First-principles data

(010) AgLa2F8 surface in C2/m, no. 12, thickness t = 16.9 Å / PBEsol / calculated bandgap energy: 0.0 eV
(10-10) Ga5IrZr3 surface in P-62m, no. 189, thickness t = 23.0 Å / r2SCAN / surface energy γ: 1.5 J m⁻²
211 MAX phase AlTa2C, Be_Al, 12.5% Be doping / TM / electronic density of states near the Fermi level (within about 0.4 eV): 0.306 states/eV per atom
Pt2TiSe3Te3 in P3m1, no. 156 / rVV10 / electronic density of states near the Fermi level (within about 0.4 eV): 0.510 states/eV per atom / spin polarisation in the vicinity of the Fermi level: 27.83 % / largest atomic spin magnetic moment: 0.384 Bohr magnetons
Zr6RhBi2 in P-62m, Pb substituting for Bi, 1 in 6 / PET-OMat-S (machine-learned potential) / energy of substitution: 0.2 eV
Pb7Se6Te in R-3m / HSE06 / calculated widest DOS gap near the Fermi level EF: 0.818 eV / calculated gap between the highest occupied and lowest unoccupied levels: 0.818 eV
(10-10) NiPd5 surface in R32, no. 155, thickness t = 8.1 Å / HSE06 / calculated bandgap energy: 0.0 eV
wolframite-type ScNbO4 in P2/c, Cu substituting for Nb, 1 in 4 / HSE06 / calculated widest DOS gap near the Fermi level EF: 3.096 eV / calculated gap between the highest occupied and lowest unoccupied levels: 1.490 eV [experiment: undoped ScNbO4 (monoclinic wolframite-type, P2/c): band gap = 4.8 eV (powder, UV-vis diffuse reflectance)]
LaYCu2O4 in P-3m1 / r2SCAN / calculated bandgap energy: 2.9 eV
Sc3AgAl3Ge2 in P-62m, (10-10) surface, 5.8 Å film / r2SCAN / work function Φ: 3.4 eV
(010) arsenopyrite-type FeAsSe surface, thickness t = 8.7 Å / r²SCAN+rVV10 / work function Φ: 4.8 eV
Zr4SnSe5Te5 in P3m1, As substituting for Te (site 5 of 5), 1 in 15 / r²SCAN+D3(BJ) / a: 3.884 Å / c-axis lattice parameter: 32.31 Å / average distance from the dopant site to its 3 nearest neighbors: 2.672 Å / change in cell volume per atom: -1.046 %
MgAgP in F-43m, (110) surface, 10.7 Å film / r2SCAN / ionization energy: 4.2 eV
ordered Ge0.5Si0.5O2 in Cmmm, no. 65 / HSE06 / volume per atom: 8 Å3/atom
high-pressure clinoenstatite (MgSiO3) in C2/c / HSE12 / calculated widest DOS gap near the Fermi level EF: 7.208 eV / calculated gap between the highest occupied and lowest unoccupied levels: 7.208 eV [experiment: MgSiO3 (enstatite, Pbca): band gap = 8.8 eV (300 K, normal-incidence specular reflectance)]
Ni5AlIn2 in Cmmm / r2SCAN / a: 6.780 Å / b: 7.837 Å / c-axis lattice parameter: 3.946 Å / ρ: 8.714 g cm⁻³ / mean nearest-neighbour distance: 2.536 Å / average distance d_avg from Al to the 12 nearest atoms: 2.663 Å
Al3In3As4Sb2 in Cm, no. 8, neutral V_Sb (next to 4 Al), 36-atom cell, chemical potentials of the pure elements / PBEsol (remark: doubtful) / formation energy E_f: 2.9 eV
Hf3RhCo2Al3 in P31m, neutral Al vacancy, 27-atom cell, from the pure elements / r2SCAN / formation energy E_f: 2.5 eV
Sb6SeTe8, neutral V_Te (site 2 of 4) in a sheet, supercell size: 30 atoms / r2SCAN / thickness excluding van der Waals radii: 7.423 Å / average outward relaxation of the first-neighbor shell around the defect: -0.154 Å / maximum host-atom displacement: 0.524 Å
BeMgSi2As4 in I-4, no. 82 / PBEsol / ΔEf: -0.2 eV per atom
(11-20) Ag3Te surface in P6_3/mmc, no. 194, thickness t = 9.2 Å / r²SCAN+SOC (remark: doubtful: it includes the strain energy of another functional's geometry) / surface energy γ: 0.4 J m⁻²
(11-20) Zn4KP3 surface in R-3m, no. 166, thickness t = 10.0 Å / HSE06 / mean nearest-neighbour distance: 2.482 Å / vertical distance between the film's topmost and bottommost nuclei: 9.012 Å / closest atom–atom distance: 2.296 Å
Hf4O3N2 in C2/m, no. 12 / r2SCAN / ΔEf: -2.6 eV per atom
AsP in C2/m, no. 12 / vdW-DF (remark: doubtful: it includes the strain energy of another functional's geometry) / ΔEf: 0.1 eV per atom
(100) FeTlS2 surface in C2/m, no. 12, thickness t = 5.0 Å / HSE06 / calculated bandgap energy: 0.0 eV
Co2La5Te in Fmmm, no. 69, I_Te, on 1 of 4 sublattice sites / PET-MAD-S 1.6 (machine-learned potential) / energy of substitution: 0.9 eV
BiSb (bismuth antimonide) in R3m, no. 160 / r2SCAN / mixing enthalpy (reference states: Bi and Sb, both in space group R-3m): -11.64 meV per atom
CaScS2 in R-3m / TASK / electronic density of states near the Fermi level (within about 0.4 eV): 0.408 states/eV per atom
(110) PdRuAs surface in F-43m, no. 216, thickness t = 12.1 Å / r2SCAN / surface energy γ: 1.5 J m⁻²
ZnPd4Sc2Y in R-3m, no. 166 / PET-OMAD-S (machine-learned potential) / B0: 96 GPa
La3NiCu3 in C2/m, (100) surface, 10.0 Å film / HSE12s / electronic density of states near the Fermi level (within about 0.2 eV): 0.792 states/eV per atom
(10-10) ZnAu4LaMg2 surface in R-3m, no. 166, thickness t = 5.2 Å / r²SCAN+D3(BJ) / surface energy γ: 1.2 J m⁻²